Simulation summary

compound  space group  system  measured  theory  calculated band gap [eV]
NbNi2Si2  P4/mbm  -  -  DFT-PBEsol  0.00
TiTaW2Mo4  P4/mmm  -  -  DFT-HSE06  0.00
bct Si  I4/mmm  -  Si (diamond cubic, Fd-3m): band gap 1.12 eV (300 K, absorptance spectroscopy with Tauc analysis)  SCAN0  1.50
B2NP  R3m  +3% biaxial strain in the (10-10) plane  -  QSGW  1.01
Sc3GaN4  Cmmm  on the lattice of Sc3InN4  -  DFT-PBEsol  0.52
BaNb2O6  C2/m  -  BaNb2O6 (C2221): band gap 3.77 eV (powder, diffuse reflectance)  DD-RSH-CAM  6.55
Ga4Bi3As  R3m  -  -  DFT-HSE06  0.00
ZrNb2ReS8  P3m1  -  -  HSE06+D3(BJ)  0.00
BaSrCa2O2Te2  P3m1  -  -  DFT-HSE06  2.66
CsAuF6  R-3m  -0.5% biaxial strain in the (0001) plane  -  DFT-r2SCAN  2.91
Al7P4Sb3  R3m  on the lattice of Ga7P4Sb3  -  Hartree-Fock+SOC  5.52
K2LiSb  R3m  -  -  DFT-HSE06  1.23